Calculated properties

| crystal | symmetry | case | method | remark | result | observed |
|---|---|---|---|---|---|---|
| HfTiN2 | C2/m | +0.8% biaxial strain in the (001) plane | r2SCAN meta-GGA | - | density of states N(E) averaged over approximately E_F ± 0.2 eV 0.401 states/eV per atom; total energy per atom referenced to zero strain 2.325 meV per atom; mean in-plane stress σ_∥ (positive = tensile) 4.497 GPa | - |
| SiGe3 | P-4m2 | -2% biaxial strain in the (001) plane | GFN1-xTB (tight binding) | - | total energy per atom referenced to zero strain 6.883 meV per atom; mean in-plane stress σ_∥ (positive = tensile) -2.375 GPa | - |
| antiperovskite Sr3PbO | Pm-3m | - | DFT (PBEsol) | - | polycrystalline longitudinal elastic wave velocity v_l 4.026 km s⁻¹; transverse wave speed c_T in a polycrystalline solid 2.505 km s⁻¹; θ_D from the mean sound velocity 274.7 K | - |
| Mo12Pt2AgAl | P2/m | -1% biaxial strain in the (010) plane | SCAN | - | computed band gap 0.0 eV | - |
| CdI2-type TiTe2 | - | on the lattice of ZrTe2 | PBE+D3(BJ) | - | mean distance to the closest neighbouring atom 2.796 angstrom; mean distance d_avg of the 6 nearest atoms from the Ti site 2.796 angstrom | - |
| AlB3N2As2 | Pmm2 | - | rVV10 | doubtful: the gap is so narrow that the bands may be inverted | orientationally averaged effective hole mass (harmonic average) 0.346 m₀ | - |
| Cs2MnSnTe4 | Fddd | +2.4% uniaxial strain along [010] | DFT (PBE) | - | V/N 45 Å3/atom | unstrained Cs2MnSnTe4 (Fddd): volume = 41.67 Å³/atom (diffraction) |
| In2AlBN4 | Pm | - | DFT (PBEsol) | - | m_e* 0.20 m₀ | - |
| WRuO4 | P-6m2 | - | r2SCAN+D3(BJ)-ATM | doubtful | ΔE_f -1.3 eV/atom | - |
| MoTe2 | - | 2D sheet | DFT (PBE) | - | VBM depth below vacuum 4.8 eV | - |
| KNbS3 | R3m | - | DFT (PBE) | - | crystal density 3.137 g cm⁻³; mean distance to the closest neighbouring atom 2.512 angstrom; lattice parameter along the a axis 6.927 angstrom; lattice parameter c 8.720 angstrom; first-shell ⟨d⟩ at the S site 2.278 angstrom | - |
| Al7Te10 | R32 | -1% biaxial strain in the (10-10) plane | DFT (PBEsol) | - | total energy per atom referenced to zero strain 1.068 meV per atom; mean in-plane stress σ_∥ (positive = tensile) -0.520 GPa | - |
| GaAlN2 | P3m1 | - | DFT (PBE) | - | computed band gap 2.6 eV | - |
| SnGe2O6 | C2 | - | DFT-LDA | doubtful: it relaxed to a cell whose proportions differ from the given one's by over 8% | m_e* 0.34 m₀ | - |
| Ag2MnV3O8 | R3m | - | SevenNet-0 (machine-learned potential) | not the ground state | V/N 13 Å3/atom | - |
| ZnCdGe2O6 | R3 | - | HSE06 hybrid DFT | - | computed smallest valence-to-conduction band gap at the same k-point 3.500 eV | - |
| WP | P-6m2 | - | PET-OMAD-S (machine-learned potential) | - | V/N 14 Å3/atom | WP (Pnma): volume = 14.39 Å³/atom (diffraction) |
| Cd2HfZrO6 | Fm-3m | - | DFT (PBE) | - | V/N 14 Å3/atom | - |
| CdZn5S3Se3 | Cm | -1.5% biaxial strain in the (100) plane | DFT-LDA | - | m_e* 0.12 m₀ | - |
| Mn2SeTe | P-4m2 | on the lattice of Cd2SeTe | DFT (PBE) | - | lowest optical-branch frequency at the BZ center (negative for an imaginary mode) 66.76 cm^-1 | - |
| MgFeCr4O8 | Imm2 | +0.75% uniaxial strain along [100] | DFT (PBE) | - | maximum spin magnetic moment on a single atom 3.431 μ_B; total energy per atom referenced to zero strain 0.290 meV per atom; longitudinal stress in uniaxial tension (+) or compression (−) 1.440 GPa | - |
| MgPbO2 | P4mm | - | vdW-DF-cx | doubtful: it relaxed to a cell whose proportions differ from the given one's by over 8% | lowest optical-branch frequency at the BZ center (negative for an imaginary mode) 184.4 cm^-1 | - |
| SiGe | Pmma | - | HSE06@PBE | - | computed smallest valence-to-conduction band gap at the same k-point 1.167 eV | - |
| BiInS3 | P2_1/m | - | PBE0@PBE | - | computed band gap 2.6 eV | BiInS3 (Pnma): band gap = 1.3 eV (film, 500 nm, optical absorption) |
| InAlNSb | Cm | -1% biaxial strain in the (010) plane | DFT (PBEsol) | - | lattice parameter along the a axis 16.87 angstrom; unit-cell edge length b 3.245 angstrom; lattice parameter c 5.732 angstrom; crystal density 5.976 g cm⁻³; mean distance to the closest neighbouring atom 2.170 angstrom; smallest first-neighbour distance of aluminum 1.850 angstrom | - |
| rock-salt ZnO | Fm-3m | -1% biaxial strain in the (111) plane | PBE0@PBE | - | computed smallest valence-to-conduction band gap at the same k-point 4.123 eV | unstrained ZnO (adamantine, P63mc): band gap = 3.3 eV (300 K) |
| HfW2TiO8 | Pmmm | -1.6% biaxial strain in the (010) plane | DFT (PBE) | - | V/N 11 Å3/atom | - |
| HfNbAlC | P-3m1 | P-3m1 order with 17% unlike pairs | PET-MAD-S 1.6 (machine-learned potential) | - | elastic stiffness constant C44 129.3 GPa; max. Γ phonon freq. (computed cell) 631.6 cm^-1; energy measured from that of the P-3m1 ordering with an unlike-pair fraction of 0% -9.880 meV per atom | - |
| Au2ClBr | P4/mmm | - | WC | doubtful | density of states N(E) averaged over approximately E_F ± 0.2 eV 0.243 states/eV per atom | - |
| Cu2InAlO4 | P-3m1 | - | revPBE | doubtful | orientationally averaged effective hole mass (harmonic average) 3.429 m₀ | - |
| TiNbRu2 | P4/mmm | -2.25% uniaxial strain along [110], other dimensions held | r2SCAN meta-GGA | - | computed band gap 0.0 eV | - |
| ZnTiCO | R3m | - | DFT (PBE) | - | crystal density 4.561 g cm⁻³; mean distance to the closest neighbouring atom 1.928 angstrom; lattice parameter along the a axis 3.416 angstrom; lattice parameter c 15.27 angstrom; mean distance d_avg of the 4 nearest atoms from the O site 2.113 angstrom | - |